PBE+U predicts that Cr1 La4 Li1 O8 (#65) has a magnetic moment of 0.00 μB per atom.
PBE+U predicts that Fe4 Gd1 Si2 (#136) has a magnetic moment of 0.45 μB per atom.
DFT (PBEsol) gives Fe2 Ni1 Pt2 (#107) (on the lattice of Fe2Co2Ni) a magnetic moment of 0.93 μB per atom.
DFT-LDA predicts that H3 K1 Mn1 (#221) has a magnetic moment of 0.78 μB per atom.
DFT (PBE) predicts that ZrNi6Ge6 (P6/mmm) has a magnetic moment of 0.00 μB per atom.
PBE+U predicts that Al8 Cr3 Li1 O17 (#8) has a magnetic moment of 0.10 μB per atom.
DFT-LDA gives Fe2 Ni3 Pt3 (#47) a magnetic moment of 1.15 μB per atom.
DFT-LDA gives magnetite (iron(II,III) oxide) a magnetic moment of 0.57 μB per atom. In the lab, it shows a saturation moment per atom of 0.57 μB (inverse spinel).
DFT-LDA predicts that CaCu5-type LaCo₅ (#191) has a magnetic moment of 1.11 μB per atom. When it is measured, the saturation moment per atom is 1.18 μB (CaCu5 type).
r2SCAN meta-GGA gives Co1 Fe1 Ni1 Pt1 (#47) a magnetic moment of 1.50 μB per atom. Experimentally, Fe0.25Co0.25Ni0.25Pt0.25 (alloy, Fm-3m) has a saturation moment per atom of 1.464 μB (magnetization isotherm at 50 K).
DFT-LDA predicts that manganese sulfide (#166) (-2.4% biaxial strain in the (0001) plane) has a magnetic moment of 0.00 μB per atom.
r2SCAN meta-GGA gives a 2D sheet of Ag1 Cr1 P2 Se6 a magnetic moment of 0.30 μB per atom.